Calculated properties

compound, symmetry, case, theory, remark, calculated Eg^dir [eV], measured
Cu2CdSiS4, No. 31, r2SCAN-optimized structure, GLLB-SC, -, 2.62, band gap 2.45 eV (orthorhombic)
KCu3S2, No. 12, r2SCAN-optimized structure, TASK, -, 1.59, "band gap 1.46 eV (powder, UV-vis absorption)"
cubic NaClO3, -, -, optB88-vdW, -, 5.49, -
RbSc(SeO3)2, No. 186, r2SCAN-optimized structure, G0W0@HSE06, -, 7.86, "optical gap 4.9 eV (298 K, UV-vis diffuse reflectance)"
α-NaFeO2-type KBiSe2, -, geometry: r2SCAN-rVV10, "G0W0@r2SCAN, plus r2SCAN's shift by spin-orbit coupling", -, 1.74, "KBiSe2 (alloy, Fm-3m): band gap 0.84 eV (diffuse reflectance)"
NaCl-type BaSe, -, geometry: r2SCAN-rVV10, B3LYP, -, 3.51, "smallest direct gap 3.66 eV (NaCl type, single crystal, 2 K, direct gap at X point)"
Li4GeS4, No. 62, r2SCAN-optimized structure, r2SCANh, -, 3.67, band gap 4.13 eV (orthorhombic)
Na2Ti2As2O, I4/mmm, -, HSE06+D3, -, 0.59, -
orthorhombic perovskite SrHfO3, No. 62, r2SCAN-optimized structure, HISS, -, 6.73, "SrHfO3 (Pnma): band gap 6.1 eV (film, spectroscopic ellipsometry)"
Li2EuGeS4, No. 121, -, r2SCAN0, -, 3.34, -
K2ReH9, No. 189, r2SCAN-optimized structure, r2SCANh, -, 6.44, -
Ba3P3O10Cl, No. 29, r2SCAN-optimized structure, CAM-B3LYP, -, 10.10, -
chalcopyrite AgFeSe2, I-42d, on the r2SCAN structure, r2SCAN0, -, 2.85, -
SmScO3, Pnma, on the r2SCAN structure, mBJ, 4f levels left out, 5.42, "SmScO3 (Pnma): optical gap 5.55 eV (from extrapolating the direct absorption edge, at an unstated temperature, by spectroscopic ellipsometry, on a film)"
rock-salt EuS, -, -, HSE06+D3, -, 0.67, -
rock-salt CsH, No. 225, -, optB86b-vdW, -, 2.25, band gap 4.4 eV (at zero pressure)
zircon-type YVO4, -, r2SCAN-optimized structure, TASK, -, 3.84, "band gap 3.8 eV (zircon, single crystal, optical absorption and reflectance)"
spinel CdIn2O4, Fd-3m, -, HSEsol, -, 2.63, -
CrS, C2/c, -, DFT-HSE06, -, 2.12, -
cubic BSb, -, -, rVV10, -, 2.28, -
Pb2O3, No. 14, r2SCAN-optimized structure, HISS, -, 2.59, -
spinel ZnFe2O4, Fd-3m, on the r2SCAN+U structure, LC-ωPBE, -, 8.13, "smallest direct gap 2.3 eV (spinel, optical)"
NaCl-type KBr, -, -, vdW-DF2, -, 3.98, band gap 7.6 eV
KInS2, C2/c, on the r2SCAN+rVV10 structure, B3LYP, -, 3.52, -